Calculated properties

Rb2Sc2F4Br3Cl (No. 107), -4.5% biaxial strain in the (001) plane
functional: r²SCAN
atomic volume: 23.2 Å³/atom

ZrNb4VN6 (No. 146)
functional: r²SCAN
atomic volume: 10.5 Å³/atom

Cu2GaBS4 (No. 82), +3% uniaxial strain along [100]
functional: rev-vdW-DF2
atomic volume: 16.5 Å³/atom

Rb2LiBi (No. 63)
functional: PET-OMat-S (machine-learned potential)
atomic volume: 42.7 Å³/atom

Cd2SnSiBi4 (No. 82)
functional: HSE06
atomic volume: 35.8 Å³/atom

MnWF6 (No. 148)
functional: PET-OMat-S (machine-learned potential)
atomic volume: 16.7 Å³/atom

TiNbRu3Ga (Amm2)
functional: vdW-DF2
atomic volume: 15.8 Å³/atom

Rh2PdZn3 (No. 123), at 12 GPa
functional: r²SCAN
atomic volume: 12.7 Å³/atom

Li2ZnSiS4 (No. 82)
functional: r²SCAN
atomic volume: 19.4 Å³/atom

HgZnSTe (No. 24)
functional: PBEsol
atomic volume: 26.2 Å³/atom

Mn2P (P4/nmm)
functional: HSE06
remark: not the ground state; doubtful
atomic volume: 16.4 Å³/atom
expt.: Mn2P (P-62m): volume = 12.26 Å³/atom (diffraction)

Rb2PdO2 (No. 36)
functional: r²SCAN+D3(BJ)-ATM
atomic volume: 18.1 Å³/atom

Ru6GeSi2 (No. 189)
functional: HISS
atomic volume: 13.3 Å³/atom

K2Ga2S3Te (No. 156), at 1 GPa
functional: rVV10
atomic volume: 30.1 Å³/atom

CrB-type HfAl (Cmcm)
functional: PET-OMAD-S (machine-learned potential)
atomic volume: 18.5 Å³/atom

VPt (No. 123), -2% uniaxial strain along [001]
functional: r²SCAN-L
atomic volume: 14.1 Å³/atom
expt.: unstrained VPt (P4/mmm): volume = 14.08 Å³/atom (diffraction)

HfZr2Se6 (No. 162)
functional: SCAN+rVV10
atomic volume: 25.5 Å³/atom

Hf2V3Co (No. 166), +1% uniaxial strain along [11-20]
functional: optPBE-vdW
atomic volume: 15.7 Å³/atom

Zn5SSe4 (R3m), -1.2% biaxial strain in the (11-20) plane
functional: MACE-MPA-0+D3(BJ) (machine-learned potential)
atomic volume: 21.8 Å³/atom

CuGa2Te4 (No. 111)
functional: PET-OMat-S (machine-learned potential)
atomic volume: 30.2 Å³/atom

ordered Cd0.5Mg0.5Te (No. 25)
functional: HISS
atomic volume: 34.1 Å³/atom

ordered Ga0.75Al0.25P (No. 115)
functional: SevenNet-0 (machine-learned potential)
atomic volume: 20.9 Å³/atom

TaWNb2S8 (No. 156)
functional: HSE06+D3(BJ)
atomic volume: 17.9 Å³/atom

TiMo5Sb2 (No. 115)
functional: SG4
atomic volume: 16.2 Å³/atom

beta-GaSe, -1.5% uniaxial strain along [1-100]
functional: LDA
atomic volume: 23.4 Å³/atom
expt.: unstrained GaSe (P63/mmc): volume = 24.24 Å³/atom (diffraction)

Ba2LaTaO6 (No. 12)
functional: SevenNet-0 (machine-learned potential)
atomic volume: 16.6 Å³/atom

ordered Ga0.2Al0.8P (No. 119)
functional: PBEsol
atomic volume: 20.4 Å³/atom

Cd2HgZnSe4 (No. 8), +0.8% biaxial strain in the (001) plane
functional: r²SCAN
atomic volume: 27.5 Å³/atom

Ge2S3 (No. 166)
functional: rev-vdW-DF2
atomic volume: 19.6 Å³/atom

half-Heusler TiPtGe (No. 216), -1.5% biaxial strain in the (110) plane
functional: r²SCAN
atomic volume: 17.2 Å³/atom

ScMoN3 (Pmc21)
functional: r²SCAN
atomic volume: 11.9 Å³/atom

BaHfN2 (No. 129)
functional: WC
atomic volume: 17.7 Å³/atom